DFT results

Task: estimate the DFT (r2SCAN) result for half-Heusler NbIrGe.
Answer: V/N 17.9 Å³/atom
Experiment gives NbIrGe (Pnma) a volume of 15.52 Å³/atom (diffraction).

Q: What does DFT (LDA) give for ZrGe<sub>2</sub>O<sub>6</sub> (#60)?
A: The V/N is 9.7 Å³/atom.

Task: estimate the r2SCAN+rVV10 result for CoGe3S8F48 (C2/m).
Answer: V/N 13.9 Å³/atom

Task: estimate the DFT (r2SCAN) result for Ag<sub>2</sub>MgGeTe<sub>4</sub> (#82).
Answer: V/N 31.9 Å³/atom

Q: What does DFT (r2SCAN) give for MgZn<sub>2</sub>S<sub>3</sub> (#43)?
A: The V/N is 20.6 Å³/atom.

Task: estimate the DFT (r2SCAN) result for CuHg<sub>2</sub>BS<sub>4</sub> (#82).
Answer: V/N 19.2 Å³/atom

Q: What does hybrid DFT (HSE06) give for CaPbBi<sub>4</sub>Nb<sub>4</sub>O<sub>18</sub> (#8)?
A: The V/N is 13.9 Å³/atom.

Q: What does BEEF-vdW give for Ta<sub>6</sub>V<sub>7</sub> (#166)?
A: The V/N is 15.8 Å³/atom.